When C₄Hf₇Nb [R3m] is calculated with PBE, the volume is 16.3 Å³ per atom.
When Cd₂HgS₃ [P3m1] (ε_biax = +2% in the (0001) plane) is calculated with PBE, the energy relative to the unstrained cell is 5.454 meV/atom and the mean in-plane stress, positive in tension is 1.771 GPa.
When C₂Co₃Ni [Pm] (ε_biax = -2.4% in the (001) plane) is calculated with PBEsol (remark: doubtful), the energy relative to the unstrained cell is 11.16 meV/atom.
When O₈Si₃Zr [P2/m] is calculated with PBE, the elastic Debye temperature is 911.2 K.
When AsAuSSe [R3m] (at 3 GPa) is calculated with PBEsol, the lattice constant a is 3.695 Å, the density is 7.162 g/cm³, the mean distance to the nearest neighbour is 2.350 Å and the mean distance from the As site to its 6 nearest neighbours is 2.576 Å.
We ran PBE on ordered Ta₀.₅Nb₀.₅P [Imm2] (uniaxial strain ∥ [010]: +2.25%) and found that its lattice constant a is 3.306 Å, its lattice constant b is 3.424 Å, its lattice constant c is 11.36 Å, its density is 8.674 g/cm³, its mean distance to the nearest neighbour is 2.542 Å and its shortest distance from P to its first shell of neighbours is 2.531 Å.
We ran rVV10 on ordered W₀.₅Mo₀.₅Te₂ [Pmmn] (uniaxial strain ∥ [001]: +1.5%) and found that its longest distance from Mo to its first shell of neighbours is 2.781 Å and its mean transverse strain is -0.325 %.
In the lab, unstrained KTaO3 (Pm-3m) shows a smallest direct gap of 4.35 eV (single crystal, spectroscopic ellipsometry). When KTaO3 [Pm-3m] (+0.8% biaxial strain in the (111) plane) is calculated with GW (G0W0@LDA), the computed smallest direct gap is 4.217 eV.
When Ti2CrC2N [I4mm] is calculated with PBEsol, the computed band gap is 0.00 eV.
When h-BN (uniaxial strain ∥ [11̄00]: -1%) is calculated with rev-vdW-DF2, the mean electron mass is 0.52 electron masses.
When Cs₂MnSe₂ [Ibam] (at the lattice parameters of Cs₂MnTe₂) is calculated with r2SCAN, the computed band gap is 1.61 eV.
We ran PBE on L12 Al₃Lu (biaxially strained by +2% in the (001) plane, cell otherwise fixed) and found that its lowest optical phonon at the zone centre (negative if imaginary) is 158.1 cm⁻¹.